According to r2SCAN, ScO (Fm-3m) has a volume per atom of 11.0 Å3/atom.
According to r²SCANh, Ga₇Bi₂₄BO₄₈ (Cm) has a volume per atom of 15.4 Å3/atom.
According to r2SCAN, Al₇Ta₄Zr₂ (R-3m) has a volume per atom of 16.9 Å3/atom.
At the r2SCAN level, Y₂NaNS₂ (P-3m1) shows a volume per atom of 19.4 Å3/atom.
At the r2SCAN level, Nb8Al16C20F (R3m) (no spin) shows a volume per atom of 11.2 Å3/atom.
At the r2SCAN level, IrMo₅V₆ (Immm) shows a volume per atom of 14.2 Å3/atom.
At the r²SCAN+rVV10 level, In₂AgY (I4/mmm) shows a volume per atom of 22.6 Å3/atom.
According to r²SCAN+U+rVV10, RbGdW2O8 (C2/c) has a volume per atom of 13.4 Å3/atom. In experiments on it, the volume is 13.53 Å³/atom (293 K, diffraction).
At the r2SCAN level, Hf₁₅MgSi₁₆ (Cm) shows a volume per atom of 17.0 Å3/atom.
At the r²SCANh level, Cd₈Sn₄Ge₄BiP₁₅ (P1) shows a volume per atom of 24.4 Å3/atom.
At the r2SCAN level, Pd₃CeAs₂ (C2/m) shows a volume per atom of 18.4 Å3/atom. In the lab, it shows a volume of 18.14 Å³/atom (diffraction).
According to r2SCAN, LuNi5 (P6/mmm) has a volume per atom of 12.9 Å3/atom. As measured, it has a volume of 13.39 Å³/atom (diffraction).
According to r2SCAN, Zr₆NiY₁₇O₃₆ (P1) has a volume per atom of 14.5 Å3/atom.
At the r²SCANh level, Ag₂CaSe₂ (P-3m1) shows a volume per atom of 23.2 Å3/atom.
At the r2SCAN level, zincblende beryllium selenide shows a volume per atom of 17.2 Å3/atom.
According to r2SCAN, 2H-BaCoO3 (P63/mmc) has a volume per atom of 13.0 Å3/atom. Experimentally, BaCoO3 (P-6m2) has a volume of 13.11 Å³/atom (diffraction).
According to r2SCAN, Ru₇B₃ (P6₃mc) has a volume per atom of 11.3 Å3/atom. As measured, it has a volume of 11.37 Å³/atom (diffraction).
At the r2SCAN level, W₅Y₃₆TeO₇₂ (P-1) shows a volume per atom of 13.5 Å3/atom.
According to r²SCAN+U, ordered Zr₀.₂₅Ti₀.₇₅O₂ (Cmmm) has a volume per atom of 11.0 Å3/atom.
At the r2SCAN level, Hf₃ScSi₄ (Pm) shows a volume per atom of 17.1 Å3/atom.
At the r²SCAN+rVV10 level, Sr₄Ba₃O₇ (R-3m) shows a volume per atom of 18.6 Å3/atom.
At the r²SCANh level, ZrZn₈Cu₁₆Si₇S₃₂ (Cm) shows a volume per atom of 18.2 Å3/atom.
At the r²SCAN+rVV10 level, Cs2LiGaP2 (Ibam) shows a volume per atom of 26.7 Å3/atom.
According to r2SCAN, Ta3Al (Pm-3n) has a volume per atom of 17.3 Å3/atom.
According to r2SCAN, Mg₆LaGe₂ (C2/m) has a volume per atom of 23.5 Å3/atom.
According to r²SCAN+D4, AgTe₅ (P-1) has a volume per atom of 30.2 Å3/atom.
At the r2SCAN level, PuNbO4 (C2/c) shows a volume per atom of 13.1 Å3/atom.
At the r²SCAN+rVV10 level, Pd₂K₂Ge (I4/mmm) shows a volume per atom of 25.6 Å3/atom.
At the OFR2 level, RuV₂Ti₂ (I4/mmm) shows a volume per atom of 14.2 Å3/atom.
At the r2SCAN level, Zr₄YN₅ (R-3m) shows a volume per atom of 12.5 Å3/atom.
According to r2SCAN, Ni3In7 (Im-3m) has a volume per atom of 19.4 Å3/atom.
According to r²SCANh, ordered Zr₀.₇₅Ti₀.₂₅Mo₂O₈ (C2) has a volume per atom of 12.7 Å3/atom.